Simulation summary

| crystal | symmetry | system | theory | remark | result | observed |
|---|---|---|---|---|---|---|
| Li2HCl | P4/mmm | - | PBE+D3(BJ) | doubtful: it includes the strain energy of another functional's geometry | energy of mixing from LiCl and LiH in the Fm-3m structure 148.7 meV/atom | - |
| β-brass (CuZn) | - | - | DFT-r2SCAN | - | volume 12.4 Å³ per atom | volume = 12.77 Å³/atom (diffraction) |
| antifluorite Rb2S | - | +1.2% biaxial strain in the (110) plane | DFT-PBEsol | - | density 2.955 g/cm³; mean distance to the nearest neighbour 3.318 Å; shortest distance from Rb to its first shell of neighbours 3.318 Å; longest distance from Rb to its first shell of neighbours 3.350 Å; strain normal to the (110) plane -1.076 % | unstrained Rb2S (cubic, Fm-3m): density = 2.91 g/cm³ (298 K) |
| ordered CaTe0.5S0.5 | P4/mmm | - | DFT-PBEsol | - | mean electron effective mass 0.32 electron masses | - |
| rock-salt NbC | Fm-3m | +2% biaxial strain in the (001) plane | MACE-MPA-0 (machine-learned potential) | - | energy relative to the unstrained cell 19.52 meV/atom; mean in-plane stress, positive in tension 12.99 GPa | - |
| NaCl-type SrSe | - | +4.5% shear strain between [001] and [110] | GW (G0W0 from PBEsol) | - | computed smallest direct gap 3.950 eV | unstrained SrSe (NaCl structure, Fm-3m): smallest direct gap = 4.47 eV (2 K, at X) |
| ScGaAlN3 | P3m1 | - | DFT-r2SCAN | - | elastic Debye temperature 826.5 K | - |
| Nb3Ir | Pm-3n | - | WC | - | density of states within about 0.2 eV of the Fermi level 0.679 states/eV per atom | - |
| CsCl-type RhIn | Pm-3m | - | DFT-PBEsol | - | formation energy -0.43 eV per atom | - |
| O3-NaRhO2 | - | - | PET-OMat-S (machine-learned potential) | - | mean lattice thermal conductivity at 300 K 30.76 W/(m K); lattice thermal conductivity across the c axis at 300 K 42.64 W/(m K); lattice thermal conductivity along the c axis at 300 K 6.984 W/(m K); mean lattice thermal conductivity at 300 K with a single isotope of each element 30.79 W/(m K) | - |
| delafossite AgInO2 | R-3m | at 4 GPa | PET-OMat-S+D3(BJ) (machine-learned potential) | - | volume 14.5 Å³ per atom | AgInO2 (R-3m) at ambient pressure: volume = 14.63 Å³/atom (diffraction) |
| TiTaSi2 | R-3m | - | DFT-r2SCAN | - | elastic Debye temperature 358.4 K | - |
| ReGa2 | P63/mmc | - | DFT-r2SCAN | - | resistivity times mean free path, ρλ (along c) 20.83 10⁻¹⁶ Ω m² | - |
| NaTiS2 | R-3m | - | DFT-PBEsol | - | elastic constant C13 40.06 GPa; elastic constant C33 111.9 GPa; elastic constant C44 40.85 GPa; Poisson's ratio (Hill average) 0.242; longitudinal speed of sound in a polycrystal 6.220 km/s; transverse speed of sound in a polycrystal 3.629 km/s | - |
| HfTiNbN3 | I4mm | - | MACE-MPA-0 (machine-learned potential) | - | lowest optical phonon at the zone centre (negative if imaginary) 92.51 cm⁻¹ | - |
| TiMoN | P3m1 | - | DFT-r2SCAN | - | density of states within about 0.2 eV of the Fermi level 0.416 states/eV per atom; mean Fermi velocity 4.967 10⁵ m/s; shear modulus (Hill average) 130.3 GPa; Young's modulus (Hill average) 332.6 GPa; elastic constant C11 455.1 GPa; elastic constant C12 107.7 GPa | - |